Task: estimate the HSE06 result for Na₂BaSiSe₄ (I4̄2m, No. 121).
Answer: lattice parameter a 7.447 angstrom, lattice constant c 8.158 angstrom, ρ 3.870 g cm⁻³, ⟨d_NN⟩ 2.556 angstrom and minimum distance between any two atoms 2.279 angstrom

Task: estimate the r2SCAN result for TlCdCl₃ (Imma, No. 74).
Answer: lattice parameter a 7.262 angstrom, b 10.16 angstrom and lattice constant c 7.408 angstrom

Task: estimate the r2SCAN result for Ta replacing Zn (TaZn) (site 2 of 8) in ZnS (P3m1, No. 156) (sublattice concentration 1/24).
Answer: lattice parameter a 3.823 angstrom, lattice constant c 24.97 angstrom, mean dopant-site bond length (CN = 4) 2.433 angstrom and relative change in mean atomic volume 0.914 %

Task: estimate the r2SCAN result for Sn₂Si₃C₂Ge₃ (I4̄m2, No. 119).
Answer: lattice parameter a 3.754 angstrom and lattice constant c 26.52 angstrom

Task: estimate the rVV10 result for Hf₃Zr₂S₆Te₄ (Cm, No. 8).
Answer: lattice parameter a 23.20 angstrom, b 3.768 angstrom, lattice constant c 9.421 angstrom, ρ 5.896 g cm⁻³, ⟨d_NN⟩ 2.644 angstrom and β (conventional cell) 103.6 degrees

Task: estimate the PBEsol result for Pr₃Tl (Pm3̄m, No. 221).
Answer: lattice parameter a 4.721 angstrom
In the lab, it shows a = 4.926 Å (diffraction).

Task: estimate the r2SCAN+D3(BJ) result for Sb replacing Mo (SbMo) in WMoS₃Se (P1̄, No. 2) (sublattice concentration 1/4).
Answer: lattice parameter a 3.279 angstrom, b 5.692 angstrom, lattice constant c 12.86 angstrom, mean dopant-site bond length (CN = 6) 2.564 angstrom and relative change in mean atomic volume 3.992 %

Task: estimate the r2SCAN result for V3B2 (P4/mbm).
Answer: lattice parameter a 5.701 angstrom, lattice constant c 3.007 angstrom, ρ 5.928 g cm⁻³, ⟨d_NN⟩ 2.081 angstrom and minimum distance between any two atoms 1.786 angstrom
As measured, it has a = 5.745, c = 3.032 Å (D5a, tetragonal) and a density of 5.83 g/cm³ (X-ray).

Q: What does HSE06 give for CsInBiH (P3m1)?
A: The lattice parameter a is 4.785 angstrom, the lattice constant c is 6.827 angstrom, the ρ is 5.614 g cm⁻³, the ⟨d_NN⟩ is 2.389 angstrom and the minimum distance between any two atoms is 1.829 angstrom.

Q: What does PBEsol give for Mn replacing Ti (MnTi) (site 2 of 3) in Ti₅Ru₆Zn (C2/m, No. 12) (sublattice concentration 1/10)?
A: The lattice parameter a is 7.415 angstrom, the b is 12.78 angstrom, the lattice constant c is 4.285 angstrom, the mean dopant-site bond length (CN = 14) is 2.773 angstrom and the relative change in mean atomic volume is -0.911 %.

Task: estimate the PBEsol result for NiCo4 (I4/mmm).
Answer: lattice parameter a 2.444 angstrom, lattice constant c 17.34 angstrom, ρ 9.437 g cm⁻³, ⟨d_NN⟩ 2.436 angstrom and mean bond length at the Co site for 12-fold coordination 2.445 angstrom

Q: What does HSE06 give for Cl replacing I (ClI) in Cs₂ThI₆ (P3̄m1, No. 164) (sublattice concentration 1/18)?
A: The lattice parameter a is 8.595 angstrom, the lattice constant c is 7.183 angstrom, the average distance from the dopant site to its nearest neighbor is 2.626 angstrom and the relative change in mean atomic volume is -0.522 %.